Simulation summary

formula  space group  case  measured  method  remark  result
LaBi3O8  Cm  +1.5% biaxial strain in the (100) plane  -  mBJ  -  theoretical direct gap Eg,dir 1.810 eV
TiSn3S8  R-3m  +1% uniaxial strain along [1-100]  -  r2SCAN  -  mean atomic volume 23.0 Å³/atom
Rb4CoAuC4  P-3m1  -  -  MACE-MPA-0 (machine-learned potential)  -  elastic stiffness coefficient c44 6.26 GPa
α-CsCl  Pm-3m  -1% biaxial strain in the (111) plane  unstrained CsCl (Pm-3m): static permittivity 7.2  PBEsol  -  static dielectric constant 8.2
W2MoGeSi5  Fmm2  +2.4% biaxial strain in the (001) plane  -  LDA  -  mean atomic volume 13.9 Å³/atom
HfSi4CGe4  R3m  -  -  MS2  doubtful: it includes the strain energy of another functional's geometry  heat of formation 0.34 eV per atom
3C-SiC  F-43m  -  band gap 2.2 eV (3C, bulk)  HSE06@PBE  -  theoretical bandgap energy 2.25 eV
RuIr2NiSi8  Cm  -  -  PBE  -  heat of formation -0.41 eV per atom
MgZnSe2  P3m1  -  -  PET-MAD-S 1.6 (machine-learned potential)  -  heat of formation -1.15 eV per atom
SnSi9  I-4m2  -  -  PBEsol  -  elastic stiffness coefficient c33 141.6 GPa; elastic stiffness coefficient c44 65.20 GPa
WS3  P4/ncc  at 3 GPa  -  GFN1-xTB (tight binding)  -  mean atomic volume 21.0 Å³/atom
LuNbS6  -  sheet, +3% uniaxial strain in its plane, at right angles to a shortest lattice vector  -  r2SCAN  -  theoretical bandgap energy 0.00 eV
HfZr2N3  P-3m1  -  -  AM05  -  theoretical bandgap energy 0.00 eV
TaNbAsP  Imm2  -1.2% biaxial strain in the (010) plane  -  SCAN  -  mean atomic volume 16.2 Å³/atom
SnSeTe  -  2D slab  -  LDA  without LO-TO splitting  maximum zone-center phonon frequency (no LO-TO splitting) 230 cm⁻¹
Sn3Pb3SeS2Te3  Cm  -  -  GLLB-SC  -  electron band mass 0.17 m_0